GaNbO<sub>4</sub> [Pmc2<sub>1</sub>, No. 26], +1.5% shear strain between [100] and [010]
functional: PBEsol
mean nearest-neighbour distance: 1.831 angstrom
minimum first-shell distance around O: 1.764 angstrom
maximum first-shell O–neighbour separation r<sub>max</sub>: 2.050 angstrom

Y<sub>2</sub>GaAlN<sub>4</sub> [Imma, No. 74], Imma order with 62% unlike pairs
functional: PBEsol
ΔE<sub>f</sub>: -1.09 eV per atom

Ta<sub>4</sub>Nb<sub>2</sub>C<sub>3</sub>N<sub>3</sub> [P-62m, No. 189]
functional: SevenNet-l3i5 (machine-learned potential)
volume per atom: 11.3 Å³ per atom

ordered AuI<sub>0.5</sub>Br<sub>0.5</sub> [I4<sub>1</sub>md, No. 109]
functional: PBE+D3(BJ)
electron band mass: 0.20 m₀

TiWCoAl [Pmmm]
functional: PBEsol
remark: doubtful: it includes the strain energy of another functional's geometry
ΔE<sub>f</sub>: -0.14 eV per atom

MnFe<sub>3</sub>Pd<sub>2</sub>Pt<sub>2</sub> [P4mm, No. 99], -1.2% uniaxial strain along [001]
functional: PET-OMat-S (machine-learned potential)
volume per atom: 14.1 Å³ per atom

Cu2GaAlO4 [P2/m], on the lattice of Cu2InAlO4
functional: PBEsol
remark: without LO-TO splitting
ω<sub>max</sub>(Γ): 656 cm⁻¹

CaPbHf2O6 [Amm2]
functional: LDA
hole effective mass m<sub>h</sub>* harmonically averaged over directions: 0.610 m₀

KFe<sub>2</sub>Se<sub>3</sub> [Cmcm, No. 63]
functional: PBE
D<sub>calc</sub>: 4.248 g/cm^3
unit cell dimension a: 9.458 angstrom
lattice parameter c: 5.422 angstrom
K-site bond length averaged over the 10 nearest neighbours: 3.643 angstrom
experimental value: a = 9.3, b = 11.41, c = 5.6 Å (5 K, time-of-flight neutron powder diffraction, on the paper's own axes)

KSn2Cl5 [I4/mcm], at 4 GPa
functional: PBE
electron band mass: 0.46 m₀

ordered Mg<sub>0.2</sub>Zn<sub>0.8</sub>O [C2/m, No. 12], -1% biaxial strain in the (001) plane
functional: rigid-ion Morse (force field)
volume per atom: 9.0 Å³ per atom

W2Mo2S7Se [Pm]
functional: GFN1-xTB (tight binding)
volume per atom: 17.5 Å³ per atom

rock-salt MgSe [Fm-3m]
functional: PBEsol+SOC
electron band mass: 0.28 m₀

wüstite (FeO), -0.5% biaxial strain in the (001) plane
functional: PBEsol
D<sub>calc</sub>: 6.252 g/cm^3
mean nearest-neighbour distance: 2.114 angstrom
minimum first-shell distance around O: 2.114 angstrom
maximum first-shell O–neighbour separation r<sub>max</sub>: 2.135 angstrom
lattice strain Δd/d<sub>0</sub> of the (001) planes: 0.515 %
experimental value: unstrained FeO (wüstite, Fm-3m): density 5.7 g/cm³

InGaTe2 [I222], +2% biaxial strain in the (010) plane
functional: r2SCAN+SOC
volume per atom: 31.8 Å³ per atom

β1-SiNi<sub>3</sub>
functional: WC
calculated bandgap: 0.00 eV
experimental value: band gap 0 eV (metallic, no gap)

Pb5Se3Te2 [C2/m], -0.5% biaxial strain in the (001) plane
functional: PBEsol
calculated minimum direct energy gap: 0.352 eV

Sr<sub>2</sub>RuZrO<sub>6</sub> [I4/m, No. 87]
functional: PBE
calculated bandgap: 0.00 eV

SnS, 2D form
functional: r2SCAN
electron affinity: 2.98 eV

WNbCSi [R3m], +2.4% biaxial strain in the (0001) plane
functional: PBEsol
D(E) averaged from about 0.2 eV below to about 0.2 eV above E<sub>F</sub>: 0.742 states/eV per atom
mean Fermi speed: 3.951 10⁵ m/s
strain energy E<sub>s</sub>: 8.870 meV atom⁻¹
mean in-plane stress σ<sub>∥</sub> (positive = tensile): 4.585 GPa

Cs2TiCl6 [Fm-3m], at 3 GPa
functional: PBEsol
remark: doubtful
hole effective mass m<sub>h</sub>* harmonically averaged over directions: 1.485 m₀

TaWSe2Te2 [P3m1], +0.75% biaxial strain in the (0001) plane
functional: PBEsol
remark: doubtful
D(E) averaged from about 0.4 eV below to about 0.4 eV above E<sub>F</sub>: 0.451 states/eV per atom

TiCuAl<sub>2</sub> [Cmmm, No. 65], on the lattice of TiTaAl2
functional: PBE
calculated bandgap: 0.00 eV

Ni [Fm-3m]
functional: PBEsol
remark: doubtful
C11: 312.5 GPa
C12: 184.0 GPa
Poisson's ratio from the Hill-averaged bulk and shear moduli: 0.298
longitudinal sound speed in the polycrystalline material: 6.258 km/s
experimental value: C11 248.1 GPa (fcc, 298 K), C12 147.3 GPa (fcc), Poisson's ratio 0.31 (fcc, 298 K), longitudinal speed of sound 5814 m/s, or 5.814 km/s (293 K, unmagnetised, hard)